DFT results

CuBSeS (Cc, No. 9) | r2SCANh | calculated Eg^dir: 2.27 eV | calculated band gap with SOC: 2.26 eV | crystal density: 5.00 g/cm^3 | E_hull (compound itself excluded from the hull): 10 meV per atom
AuAsS (Pca21, No. 29) | DFT-HSE06 | calculated Eg^dir: 1.18 eV
PbSb2Te4 (R-3m, No. 166) | HSE06+D3 | calculated Eg^dir: 0.41 eV | calculated band gap with SOC: 0.17 eV | crystal density: 7.34 g/cm^3 | E_hull (compound itself excluded from the hull): 9 meV per atom
barium hafnium oxide (Ba2HfO4) (I4/mmm, No. 139) | B3LYP | calculated Eg^dir: 5.45 eV | calculated band gap with SOC: 5.27 eV | crystal density: 7.14 g/cm^3 | E_hull (compound itself excluded from the hull): -9 meV per atom
Cu2Te (copper(I) telluride) (P-3m1, No. 164) | DFT-HSE06 | calculated Eg^dir: 1.21 eV | crystal density: 6.67 g/cm^3 | E_hull (compound itself excluded from the hull): -10 meV per atom [experiment: Cu2Te (hexagonal, P6/mmm): density 7.34 g/cm³]
perovskite BiRhO3 | DFT-HSE06 | calculated Eg^dir: 1.99 eV | calculated band gap with SOC: 1.67 eV [experiment: band gap 1.3 eV (powder, diffuse reflectance)]
Pb2Mn2CrO9 (P-1) | r2SCAN+U | calculated Eg^dir: 1.82 eV
sodium magnesium fluoride (Na2Mg3F8) (Cmcm, No. 63) | DFT-HSE06 | calculated Eg^dir: 8.57 eV
ordered SrTe0.25Se0.75 (R3m, No. 160) | r2SCAN+rVV10 | calculated Eg^dir: 2.63 eV
MgSnO3 (magnesium metastannate) (R3c, No. 161) | DFT-HSE06 | calculated Eg^dir: 4.32 eV | calculated band gap with SOC: 4.20 eV [experiment: MgSnO3 (phase not stated): optical gap 3.38 eV (film, direct allowed, spray-deposited from 1:1 Mg:Sn solution, annealed at 500 C, Tauc plot)]
lithium lutetium selenide (LiLuSe2) (R-3m, No. 166) | DFT-HSE06 | calculated Eg^dir: 3.88 eV
Sr6N3Cl2F (P-3m1) | DFT-HSE06 | calculated Eg^dir: 2.91 eV
indium aluminum nitride (In2AlN3) (Cmc21, No. 36) | DFT-HSE06 | calculated Eg^dir: 2.10 eV
magnesium beryllium selenide (MgBe2Se3) (Cc, No. 9) | DFT-HSE06 | calculated Eg^dir: 3.86 eV
ordered BeGeAs0.5P1.5 (C2, No. 5) | DFT-HSE06 | calculated Eg^dir: 1.81 eV
MgAu2GeSe4 (I-4, No. 82) | DFT-HSE06 | calculated Eg^dir: 0.51 eV
Ta3O7F (Cmm2) | r2SCANh | calculated Eg^dir: 4.50 eV | calculated band gap with SOC: 3.74 eV | crystal density: 8.49 g/cm^3 | E_hull (compound itself excluded from the hull): -4 meV per atom
strontium silver oxide (SrAg2O2) (I41/amd, No. 141) | DFT-HSE06 | calculated Eg^dir: 2.66 eV
N3H (hydrazoic acid) (Cc, No. 9) | r2SCAN+rVV10 | calculated Eg^dir: 4.38 eV
ordered Cd0.8Zn0.2S (R3m, No. 160) | DFT-r2SCAN | calculated Eg^dir: 1.62 eV
cesium zinc scandium telluride (CsZnScTe3) (Cmcm, No. 63) | DFT-HSE06 | calculated Eg^dir: 1.73 eV
barium lanthanum tantalum oxide (Ba2LaTaO6) (C2/m, No. 12) | DFT-HSE06 | calculated Eg^dir: 5.20 eV
juangodoyite Na2Cu(CO3)2 | r2SCAN+U | calculated Eg^dir: 2.53 eV
Ga2AlAsSe3 (Cm, No. 8) | HSEsol | calculated Eg^dir: 1.43 eV | crystal density: 4.75 g/cm^3 | E_hull (compound itself excluded from the hull): 36 meV per atom
zinc blende ZnS | DFT-HSE06 | calculated Eg^dir: 3.37 eV [experiment: band gap 3.6 eV (sphalerite)]
lanthanum titanium oxide (La2TiO5) (Cmcm, No. 63) | DFT-HSE06 | calculated Eg^dir: 4.85 eV | calculated band gap with SOC: 4.78 eV | crystal density: 5.32 g/cm^3 | E_hull (compound itself excluded from the hull): 26 meV per atom [experiment: La2TiO5 (Pnma): density 5500 kg/m³, or 5.5 g/cm³]
Bi4As2S3 (P-3m1) | DFT-HSE06 | calculated Eg^dir: 1.09 eV
bismuth indium selenide (Bi2In2Se5) (P3m1, No. 156) | DFT-HSE06 | calculated Eg^dir: 0.80 eV
GdV2O4 (Pnma) | DFT-HSE06 | calculated Eg^dir: 0.80 eV | calculated band gap with SOC: 0.76 eV
Gd5Ru2O12 (C2/m) | DFT-HSE06 | calculated Eg^dir: 2.11 eV | calculated band gap with SOC: 2.09 eV
cadmium beryllium telluride (CdBe2Te3) (Cc, No. 9) | DFT-HSE06 | calculated Eg^dir: 2.98 eV | crystal density: 5.46 g/cm^3 | E_hull (compound itself excluded from the hull): 40 meV per atom
LaWN3 (lanthanum tungsten nitride) (R3m, No. 160) | DFT-HSE06 | calculated Eg^dir: 2.59 eV [experiment: LaWN3 (R3c): smallest direct gap 2.2 eV (powder)]